First-principles data

GGA-PBEsol run on L10 AgPd (P4/mmm, tetragonal) finished: elastic stiffness constant C13 = 138.1 GPa, elastic stiffness constant C33 = 197.5 GPa, elastic stiffness constant C44 = 75.74 GPa, direction-averaged Drude plasma frequency = 6.868 eV, basal-plane Drude plasma energy ħω_p = 7.063 eV, intraband plasma energy for polarisation parallel to the c axis = 6.460 eV
GGA-PBEsol run on intermetallic AgAl3 (P-6m2, hexagonal) finished: elastic stiffness constant C13 = 70.82 GPa, elastic stiffness constant C33 = 138.7 GPa, elastic stiffness constant C44 = 32.82 GPa, Poisson's ratio ν_H in the Hill approximation = 0.329, polycrystalline longitudinal sound velocity = 5.403 km/s, polycrystalline transverse sound velocity = 2.731 km/s
GGA-PBEsol run on AlGa2P2As (I-4m2, tetragonal) finished: elastic stiffness constant C13 = 58.33 GPa, elastic stiffness constant C33 = 122.1 GPa, elastic stiffness constant C44 = 60.12 GPa, Poisson's ratio ν_H in the Hill approximation = 0.254, H_V (empirical estimate) = 7.134 GPa, polycrystalline longitudinal sound velocity = 5.994 km/s
GGA-PBEsol run on MgCu2 (P6/mmm), on the lattice of LaCu2 finished: elastic stiffness constant C13 = 6.15 GPa, elastic stiffness constant C33 = 5.37 GPa, elastic stiffness constant C44 = 9.18 GPa, direction-averaged Drude plasma frequency = 7.468 eV, basal-plane Drude plasma energy ħω_p = 8.014 eV, intraband plasma energy for polarisation parallel to the c axis = 6.231 eV
GGA-PBEsol run on Ga3P2As (P3m1, trigonal) finished: elastic stiffness constant C13 = 37.03 GPa, elastic stiffness constant C33 = 163.5 GPa, elastic stiffness constant C44 = 43.90 GPa, Poisson's ratio ν_H in the Hill approximation = 0.241, H_V (empirical estimate) = 7.476 GPa, polycrystalline longitudinal sound velocity = 5.629 km/s
GGA-PBEsol run on CuAu-I Ga0.5Al0.5As, uniaxial [001] strain of +1.6% finished: elastic stiffness constant C13 = 48.48 GPa, elastic stiffness constant C33 = 110.6 GPa, elastic stiffness constant C44 = 51.76 GPa, E_strained − E_unstrained = 1.373 meV/atom, σ (uniaxial, tension positive) = 1.235 GPa, Poisson's ratio ν_H in the Hill approximation = 0.252
r²SCAN run on TaMoN2 (tantalum molybdenum nitride) (P-6m2, hexagonal) finished: elastic stiffness constant C13 = 219.3 GPa, elastic stiffness constant C33 = 742.1 GPa, elastic stiffness constant C44 = 153.0 GPa, Poisson's ratio ν_H in the Hill approximation = 0.270, polycrystalline longitudinal sound velocity = 7.126 km/s, polycrystalline transverse sound velocity = 4.000 km/s
GGA-PBEsol run on intermetallic RhCoNiAl3 (P4mm, tetragonal) finished: elastic stiffness constant C13 = 153.8 GPa, elastic stiffness constant C33 = 257.6 GPa, elastic stiffness constant C44 = 131.1 GPa, highest spin magnetic moment among all atomic sites = 0.425 μ_B, direction-averaged Drude plasma frequency = 4.605 eV, basal-plane Drude plasma energy ħω_p = 4.852 eV
GGA-PBEsol run on AgCuAl2 (R3m) finished: elastic stiffness constant C13 = 76.03 GPa, elastic stiffness constant C33 = 210.8 GPa, elastic stiffness constant C44 = 50.64 GPa, Poisson's ratio ν_H in the Hill approximation = 0.329, polycrystalline longitudinal sound velocity = 5.150 km/s, polycrystalline transverse sound velocity = 2.599 km/s
GGA-PBEsol run on ordered Mg0.5Cd0.5Se (P3m1, trigonal) finished: elastic stiffness constant C13 = 35.74 GPa, elastic stiffness constant C33 = 75.20 GPa, elastic stiffness constant C44 = 12.70 GPa, Poisson's ratio ν_H in the Hill approximation = 0.366, polycrystalline longitudinal sound velocity = 3.907 km/s, polycrystalline transverse sound velocity = 1.794 km/s
r²SCAN run on ZrTaGe2 (R-3m) finished: elastic stiffness constant C13 = 111.6 GPa, elastic stiffness constant C33 = 188.9 GPa, elastic stiffness constant C44 = 106.6 GPa, Poisson's ratio ν_H in the Hill approximation = 0.290, polycrystalline longitudinal sound velocity = 4.995 km/s, polycrystalline transverse sound velocity = 2.714 km/s
GGA-PBEsol run on TiNbC2 (titanium niobium carbide) (P4/mmm, tetragonal) finished: elastic stiffness constant C13 = 108.8 GPa, elastic stiffness constant C33 = 682.4 GPa, elastic stiffness constant C44 = 191.1 GPa, Poisson's ratio ν_H in the Hill approximation = 0.201, polycrystalline longitudinal sound velocity = 9.516 km/s, polycrystalline transverse sound velocity = 5.819 km/s
r²SCAN run on ordered Ta0.5Nb0.5C (P4/mmm, tetragonal) finished: elastic stiffness constant C13 = 113.2 GPa, elastic stiffness constant C33 = 762.5 GPa, elastic stiffness constant C44 = 197.8 GPa, Poisson's ratio ν_H in the Hill approximation = 0.204, polycrystalline longitudinal sound velocity = 7.627 km/s, polycrystalline transverse sound velocity = 4.652 km/s
GGA-PBEsol run on rhombohedral GeTe finished: elastic stiffness constant C13 = 25.93 GPa, elastic stiffness constant C33 = 57.17 GPa, elastic stiffness constant C44 = 40.80 GPa, Poisson's ratio ν_H in the Hill approximation = 0.200, polycrystalline longitudinal sound velocity = 3.728 km/s, polycrystalline transverse sound velocity = 2.283 km/s [observed: Poisson's ratio 0.27 (resonant ultrasound spectroscopy at room temperature), longitudinal speed of sound 3.384 km/s (rhombohedral, ceramic, 300 K, ultrasonic flaw detector), transverse speed of sound 1.959 km/s (rhombohedral, ceramic, 300 K, ultrasonic flaw detector)]
r²SCAN run on TiTaGe2 (titanium tantalum germanide) (R-3m, rhombohedral) finished: elastic stiffness constant C13 = 115.6 GPa, elastic stiffness constant C33 = 181.9 GPa, elastic stiffness constant C44 = 99.94 GPa, direction-averaged Drude plasma frequency = 4.301 eV, basal-plane Drude plasma energy ħω_p = 4.357 eV, intraband plasma energy for polarisation parallel to the c axis = 4.188 eV
GGA-PBEsol run on rutile SnO2 (P42/mnm) finished: elastic stiffness constant C13 = 142.7 GPa, elastic stiffness constant C33 = 402.5 GPa, elastic stiffness constant C44 = 89.12 GPa, Poisson's ratio ν_H in the Hill approximation = 0.300 [observed: C13 156 GPa (single crystal, ultrasonic pulse superposition), C33 449.6 GPa (cassiterite (rutile structure), 298 K), C44 103.1 GPa (cassiterite (rutile structure), 298 K), Poisson's ratio 0.29 (single crystal, Voigt-Reuss-Hill average of ultrasonic elastic constants)]
GGA-PBEsol run on intermetallic NiRu (P4/mmm, tetragonal) finished: elastic stiffness constant C13 = 227.3 GPa, elastic stiffness constant C33 = 372.4 GPa, elastic stiffness constant C44 = 195.5 GPa, Poisson's ratio ν_H in the Hill approximation = 0.300, polycrystalline longitudinal sound velocity = 6.462 km/s, polycrystalline transverse sound velocity = 3.457 km/s
GGA-PBE run on intermetallic TaNb2 (I4/mmm, tetragonal) finished: elastic stiffness constant C13 = 140.7 GPa, elastic stiffness constant C33 = 262.5 GPa, elastic stiffness constant C44 = 38.16 GPa, Poisson's ratio ν_H in the Hill approximation = 0.381, polycrystalline longitudinal sound velocity = 4.652 km/s, polycrystalline transverse sound velocity = 2.040 km/s
GGA-PBEsol run on wurtzite AlN (P63mc) finished: elastic stiffness constant C13 = 107.4 GPa, elastic stiffness constant C33 = 355.5 GPa, elastic stiffness constant C44 = 111.7 GPa, Poisson's ratio ν_H in the Hill approximation = 0.253, H_V (empirical estimate) = 18.09 GPa, polycrystalline longitudinal sound velocity = 10.55 km/s [observed: C13 100 GPa (wurtzite, 300 K), C33 390 GPa, C44 118 GPa, Poisson's ratio 0.25 (ceramic, 298 K), Vickers hardness 12 GPa (ceramic, hot-pressed), longitudinal speed of sound 10.4 km/s]
GGA-PBEsol run on intermetallic AgNiSn2 (P-3m1, trigonal) finished: elastic stiffness constant C13 = 72.14 GPa, elastic stiffness constant C33 = 147.5 GPa, elastic stiffness constant C44 = 54.70 GPa, direction-averaged Drude plasma frequency = 6.442 eV, basal-plane Drude plasma energy ħω_p = 7.125 eV, intraband plasma energy for polarisation parallel to the c axis = 4.793 eV
GGA-PBEsol run on intermetallic TaMo2 (I4/mmm, tetragonal) finished: elastic stiffness constant C13 = 165.1 GPa, elastic stiffness constant C33 = 435.9 GPa, elastic stiffness constant C44 = 103.0 GPa, direction-averaged Drude plasma frequency = 7.179 eV, basal-plane Drude plasma energy ħω_p = 7.386 eV, intraband plasma energy for polarisation parallel to the c axis = 6.746 eV
GGA-PBEsol run on AlB2-type VB2 (P6/mmm) finished: elastic stiffness constant C13 = 132.9 GPa, elastic stiffness constant C33 = 513.6 GPa, elastic stiffness constant C44 = 242.8 GPa, Poisson's ratio ν_H in the Hill approximation = 0.166, polycrystalline longitudinal sound velocity = 11.08 km/s, polycrystalline transverse sound velocity = 7.008 km/s
LDA run on NbC (niobium carbide) (P-6m2, hexagonal) finished: elastic stiffness constant C13 = 150.6 GPa, elastic stiffness constant C33 = 746.9 GPa, elastic stiffness constant C44 = 47.78 GPa, Poisson's ratio ν_H in the Hill approximation = 0.337, polycrystalline longitudinal sound velocity = 7.545 km/s, polycrystalline transverse sound velocity = 3.742 km/s [observed: NbC (fcc, Fm-3m): Poisson's ratio 0.21]
GGA-PBEsol run on Pb2CdS3 (lead cadmium sulfide) (P-3m1, trigonal) finished: elastic stiffness constant C13 = 52.87 GPa, elastic stiffness constant C33 = 94.90 GPa, elastic stiffness constant C44 = 33.92 GPa, Poisson's ratio ν_H in the Hill approximation = 0.326, polycrystalline longitudinal sound velocity = 3.749 km/s, polycrystalline transverse sound velocity = 1.904 km/s
GGA-PBEsol run on hcp Hf finished: elastic stiffness constant C13 = 73.70 GPa, elastic stiffness constant C33 = 205.1 GPa, elastic stiffness constant C44 = 52.27 GPa, Poisson's ratio ν_H in the Hill approximation = 0.290, polycrystalline longitudinal sound velocity = 3.716 km/s, polycrystalline transverse sound velocity = 2.021 km/s [observed: C13 66.1 GPa (hcp, single crystal, 298 K, contains 4.1 mass% Zr), C33 196.9 GPa (α, hcp, single crystal, 298 K, adiabatic), C44 55.7 GPa, Poisson's ratio 0.29 (298 K), longitudinal speed of sound 3.86 km/s (ultrasonic), transverse speed of sound 2000 m/s, or 2 km/s (hcp)]
GGA-PBEsol run on D022 Al3Ti finished: elastic stiffness constant C13 = 48.48 GPa, elastic stiffness constant C33 = 227.2 GPa, elastic stiffness constant C44 = 97.87 GPa, direction-averaged Drude plasma frequency = 4.245 eV, basal-plane Drude plasma energy ħω_p = 4.372 eV, intraband plasma energy for polarisation parallel to the c axis = 3.980 eV [observed: C13 45.5 GPa (tetragonal, single crystal), C33 217.5 GPa (tetragonal, single crystal), C44 92 GPa (tetragonal, single crystal)]
GGA-PBEsol run on NiRuAl2 (P4/mmm) finished: elastic stiffness constant C13 = 126.3 GPa, elastic stiffness constant C33 = 336.2 GPa, elastic stiffness constant C44 = 116.4 GPa, direction-averaged Drude plasma frequency = 5.005 eV, basal-plane Drude plasma energy ħω_p = 5.221 eV, intraband plasma energy for polarisation parallel to the c axis = 4.543 eV
r²SCAN run on intermetallic RhIrAgCu (P3m1, trigonal) finished: elastic stiffness constant C13 = 120.3 GPa, elastic stiffness constant C33 = 301.0 GPa, elastic stiffness constant C44 = 45.74 GPa, direction-averaged Drude plasma frequency = 5.859 eV, basal-plane Drude plasma energy ħω_p = 6.105 eV, intraband plasma energy for polarisation parallel to the c axis = 5.332 eV
LDA run on CdGeN2 (R-3m, rhombohedral) finished: elastic stiffness constant C13 = 110.2 GPa, elastic stiffness constant C33 = 386.8 GPa, elastic stiffness constant C44 = 51.47 GPa, Poisson's ratio ν_H in the Hill approximation = 0.309, polycrystalline longitudinal sound velocity = 6.258 km/s, polycrystalline transverse sound velocity = 3.287 km/s
r²SCAN run on HfZrCSi (P4/mmm) finished: elastic stiffness constant C13 = 63.08 GPa, elastic stiffness constant C33 = 332.0 GPa, elastic stiffness constant C44 = 76.48 GPa, Poisson's ratio ν_H in the Hill approximation = 0.238, polycrystalline longitudinal sound velocity = 6.013 km/s, polycrystalline transverse sound velocity = 3.527 km/s
GGA-PBEsol run on InAl2As2Sb (I-4m2) finished: elastic stiffness constant C13 = 45.61 GPa, elastic stiffness constant C33 = 87.47 GPa, elastic stiffness constant C44 = 40.22 GPa, Poisson's ratio ν_H in the Hill approximation = 0.278, H_V (empirical estimate) = 4.694 GPa, polycrystalline longitudinal sound velocity = 4.706 km/s
rev-vdW-DF2 run on Ge2STe (R3m), -0.5% biaxial strain in the (0001) plane finished: elastic stiffness constant C13 = 24.30 GPa, elastic stiffness constant C33 = 39.87 GPa, elastic stiffness constant C44 = 34.06 GPa, Poisson's ratio ν_H in the Hill approximation = 0.230